r²SCAN gives Ga3InLa4 (space group R-3m, no. 166) a resistivity times mean free path along worst axis of 28.7 ×10⁻¹⁶ Ω m².
r2SCAN+rVV10 predicts that CaSeO4·2H2O (space group C2/c, no. 15) has a mean Bader charge (Ca) of 1.68 e, a mean Bader charge (H) of 0.63 e, a mean Bader charge (Se) of 2.98 e and a mean Bader charge (O) of -1.20 e.
r2SCAN+U+rVV10 gives VCr2I6 (space group C2/m, no. 12) a hole mass within layers of 0.93 m_e, a hole density of states mass of 1.3 m_e, an effective density of valence states at 300 K of 3.8e+19 per cm³, a distance to the next valence band of its spin of 0.21 eV and a distance to the valence top of the other spin of 1.35 eV.
r2SCAN+U+rVV10 gives In2MnZnBr6 (space group P1, no. 1) a mean field temperature of 1.9 K, a Curie Weiss temperature of -2.8 K, a magnon bandwidth of 0.26 meV and a fastest magnon speed of 0.23 km/s.
HSE gives RhLiK2Cl6 (space group P-3m1, no. 164) a calculated band gap of 3.30 eV.
r²SCAN predicts that In4Rh5Ti (space group P4/mmm, no. 123) has a bulk modulus of 176 GPa.
r²SCAN gives AlFe2Ge (space group P4/mmm, no. 123) a calculated band gap of 0.00 eV.
r2SCAN+rVV10 predicts that Ba4SiAs4 (space group P-43n) has a band centre from the valence band top (filled shells, As 4p) of -1.31 eV.
r2SCAN+SOC gives C10H18N4O3 (space group Cmcm, no. 63) a valence spin splitting of 0.00 meV, a valence spin splitting coefficient α of 0.00 eV Å, a conduction spin splitting of 0.00 meV and a conduction spin splitting coefficient α of 0.00 eV Å.
r²SCAN gives Cu6BiSe6 (space group Pnma, no. 62) a volume of 20.0 Å³ per atom. As measured, Cu6BiSe6 (Pnma) has a volume of 20.06 Å³/atom (diffraction).
r²SCAN gives InRhNiY (space group F-43m, no. 216) a colour CIELAB (L*) of 75, a colour CIELAB (a*) of 3, a colour CIELAB (b*) of -3 and a colour CIELAB (C*) of 4.
r2SCAN+rVV10 gives C12H14N2O4S (space group Pc, no. 7) a nearest neighbours (C–S) of 1.69 Å.